Computed values

DFT-r2SCAN run on KLi2Ag3O6 in No. 12 finished: ρ_calc = 4.915 g cm⁻³, mean NN distance = 2.062 Å, lattice constant a = 10.55 Å, length of lattice vector b = 11.00 Å, unit-cell parameter c = 6.532 Å, conventional unit cell angle β = 122.6 deg
DFT-r2SCAN run on Sb3Ga4P6As in No. 160 finished: ρ_calc = 4.185 g cm⁻³, mean NN distance = 2.441 Å, lattice constant a = 3.853 Å, unit-cell parameter c = 83.78 Å, mean bond length between the Sb site and its 4 nearest neighbours = 2.879 Å
DFT-PBEsol run on NaFeF6 in No. 148 finished: ρ_calc = 3.277 g cm⁻³, mean NN distance = 1.873 Å, lattice constant a = 7.176 Å, unit-cell parameter c = 6.573 Å, mean bond length between the Na site and its 12 nearest neighbours = 2.702 Å
r²SCAN+rVV10 run on TlF in P63/mmc finished: ρ_calc = 7.408 g cm⁻³, mean NN distance = 2.639 Å, lattice constant a = 4.571 Å, unit-cell parameter c = 5.535 Å, shortest interatomic distance involving Tl = 2.639 Å; vs experiment: TlF (Pbcm): density 8.36 g/cm³ (293 K)
DFT-r2SCAN run on TaTi2W3Al2 in No. 5 finished: ρ_calc = 11.46 g cm⁻³, mean NN distance = 2.569 Å, lattice constant a = 7.053 Å, length of lattice vector b = 7.120 Å, unit-cell parameter c = 5.092 Å, conventional unit cell angle β = 90.77 deg
r²SCAN+rVV10 run on TiNbSe2Te2 in No. 156 finished: ρ_calc = 6.226 g cm⁻³, mean NN distance = 2.643 Å, lattice constant a = 3.620 Å, unit-cell parameter c = 13.02 Å, mean bond length between the Ti site and its 6 nearest neighbours = 2.652 Å
DFT-r2SCAN run on WCrPd4 in No. 123 (remark: not the ground state; doubtful) finished: ρ_calc = 12.70 g cm⁻³, mean NN distance = 2.664 Å, lattice constant a = 2.723 Å, unit-cell parameter c = 11.67 Å, mean bond length between the Cr site and its 12 nearest neighbours = 2.645 Å
DFT-PBEsol run on SrC2 in No. 12 finished: ρ_calc = 3.289 g cm⁻³, mean NN distance = 1.752 Å, lattice constant a = 7.504 Å, length of lattice vector b = 4.047 Å, unit-cell parameter c = 7.785 Å, conventional unit cell angle β = 107.5 deg; vs experiment: SrC2 (I4/mmm): density 3.19 g/cm³ (pycnometry)
DFT-r2SCAN run on Ir4Au5Ni in No. 123 finished: ρ_calc = 19.37 g cm⁻³, mean NN distance = 2.763 Å, lattice constant a = 2.806 Å, mean bond length between the Au site and its 12 nearest neighbours = 2.801 Å
DFT-r2SCAN run on HfMnO4 in No. 14 finished: ρ_calc = 7.646 g cm⁻³, mean NN distance = 1.921 Å, lattice constant a = 5.483 Å, length of lattice vector b = 4.642 Å, unit-cell parameter c = 5.488 Å, conventional unit cell angle β = 112.4 deg
DFT-r2SCAN run on Si2AsP in Amm2 finished: ρ_calc = 3.903 g cm⁻³, mean NN distance = 2.354 Å, lattice constant a = 14.82 Å, length of lattice vector b = 4.936 Å, unit-cell parameter c = 5.653 Å, mean bond length between the Si site and its 5 nearest neighbours = 2.483 Å
DFT-r2SCAN run on TaCd12 in No. 204 finished: ρ_calc = 8.865 g cm⁻³, mean NN distance = 2.993 Å, lattice constant a = 8.306 Å, mean bond length between the Ta site and its 12 nearest neighbours = 3.005 Å
HSE06+D3 run on YbCl2 in No. 164 finished: ρ_calc = 4.924 g cm⁻³, lattice constant a = 4.037 Å; vs experiment: YbCl2 (Pbca): density 5.27 g/cm³
DFT-HSE06 run on In2Ga3Al2Sb7 in No. 160 finished: ρ_calc = 5.179 g cm⁻³, mean NN distance = 2.685 Å, lattice constant a = 4.431 Å, unit-cell parameter c = 76.07 Å, mean bond length between the Sb site and its 4 nearest neighbours = 2.716 Å
DFT-r2SCAN run on Mg3Pb5S8 in R3m finished: ρ_calc = 4.797 g cm⁻³, mean NN distance = 2.598 Å, lattice constant a = 4.081 Å, unit-cell parameter c = 98.31 Å, mean bond length between the Pb site and its 4 nearest neighbours = 2.868 Å
DFT-HSE06 run on Lu2S2Te in No. 71 finished: ρ_calc = 6.302 g cm⁻³, mean NN distance = 2.742 Å, lattice constant a = 4.099 Å, length of lattice vector b = 5.266 Å, unit-cell parameter c = 13.22 Å, mean bond length between the Lu site and its 6 nearest neighbours = 2.789 Å
DFT-r2SCAN run on BaPtBiO6 in No. 163 finished: ρ_calc = 7.129 g cm⁻³, mean NN distance = 2.074 Å, lattice constant a = 5.462 Å, unit-cell parameter c = 11.49 Å
DFT-HSE06 run on Ba2GeSe2S2 in No. 11 finished: ρ_calc = 4.519 g cm⁻³, mean NN distance = 2.518 Å, lattice constant a = 6.881 Å, length of lattice vector b = 7.112 Å, unit-cell parameter c = 9.036 Å, conventional unit cell angle β = 108.9 deg
HSE06+D3 run on C4H11NO2Te in No. 31 finished: ρ_calc = 2.151 g cm⁻³, mean NN distance = 1.216 Å, lattice constant a = 7.975 Å, length of lattice vector b = 6.941 Å, unit-cell parameter c = 6.492 Å, mean bond length between the Te site and its 4 nearest neighbours = 1.938 Å
DFT-r2SCAN run on HfZrIr6B in No. 216, -1.5% biaxial strain in the (001) plane finished: ρ_calc = 18.48 g cm⁻³, mean NN distance = 2.232 Å, shortest bond length from Hf to its first coordination sphere = 2.810 Å, longest Hf–neighbour distance in the first coordination sphere = 2.849 Å, strain perpendicular to the (001) plane = 1.188 %
DFT-HSE06 run on Hf3ZrO8 in No. 2 finished: ρ_calc = 10.66 g cm⁻³, mean NN distance = 2.125 Å, lattice constant a = 6.430 Å, length of lattice vector b = 6.431 Å, unit-cell parameter c = 7.242 Å
r²SCAN+D3(BJ) run on Ta2W2S7Te in No. 156 finished: ρ_calc = 7.737 g cm⁻³, mean NN distance = 2.465 Å, lattice constant a = 3.258 Å, average Ta-site bond length (first coordination sphere) = 2.438 Å
DFT-r2SCAN run on FeAg3 in No. 221 (remark: not the ground state) finished: ρ_calc = 9.611 g cm⁻³, mean NN distance = 2.851 Å, lattice constant a = 4.032 Å, mean bond length between the Fe site and its 12 nearest neighbours = 2.851 Å
DFT-r2SCAN run on CdTiTeO6 in No. 163 finished: ρ_calc = 5.730 g cm⁻³, mean NN distance = 1.976 Å, lattice constant a = 5.168 Å, unit-cell parameter c = 9.620 Å
DFT-HSE06 run on InAl4P4As in No. 160 finished: ρ_calc = 3.195 g cm⁻³, mean NN distance = 2.391 Å, lattice constant a = 3.955 Å, unit-cell parameter c = 48.52 Å, mean bond length between the In site and its 4 nearest neighbours = 2.501 Å
DFT-r2SCAN run on ZrSe in No. 189 finished: ρ_calc = 6.224 g cm⁻³, mean NN distance = 2.630 Å, lattice constant a = 6.672 Å, unit-cell parameter c = 3.533 Å, mean bond length between the Se site and its 5 nearest neighbours = 2.692 Å
DFT-PBEsol run on NaZnGa2 in No. 63 finished: ρ_calc = 5.180 g cm⁻³, mean NN distance = 2.660 Å, lattice constant a = 4.324 Å, length of lattice vector b = 9.971 Å, unit-cell parameter c = 6.776 Å, mean bond length between the Na site and its 17 nearest neighbours = 3.252 Å
DFT-PBEsol run on MnFe2Si in Fm-3m, -2% biaxial strain in the (001) plane finished: ρ_calc = 7.739 g cm⁻³, mean NN distance = 2.387 Å, shortest bond length from Mn to its first coordination sphere = 2.387 Å, longest Mn–neighbour distance in the first coordination sphere = 2.387 Å, strain perpendicular to the (001) plane = 3.376 %
DFT-r2SCAN run on BaPbIn4O8 in No. 6 finished: ρ_calc = 5.842 g cm⁻³, mean NN distance = 2.106 Å, lattice constant a = 5.706 Å, length of lattice vector b = 9.094 Å, unit-cell parameter c = 5.779 Å, conventional unit cell angle β = 118.0 deg
DFT-r2SCAN run on V4FeTe4 in No. 87 finished: ρ_calc = 6.853 g cm⁻³, mean NN distance = 2.589 Å, lattice constant a = 9.653 Å, unit-cell parameter c = 4.005 Å, mean bond length between the Te site and its 6 nearest neighbours = 2.802 Å
DFT-PBEsol run on Cu3Co4Ag in No. 8 finished: ρ_calc = 9.566 g cm⁻³, mean NN distance = 2.436 Å, lattice constant a = 9.310 Å, length of lattice vector b = 2.553 Å, unit-cell parameter c = 8.763 Å, conventional unit cell angle β = 117.1 deg
DFT-r2SCAN run on lonsdaleite (C) in P63/mmc finished: ρ_calc = 3.526 g cm⁻³, mean NN distance = 1.537 Å, lattice constant a = 2.503 Å, unit-cell parameter c = 4.169 Å, mean bond length between the C site and its 4 nearest neighbours = 1.543 Å; vs experiment: a = 2.518, c = 4.183 Å (polycrystal, XRD Rietveld refinement); C (phase not stated): density 3.52 g/cm³ (denser of two forms listed)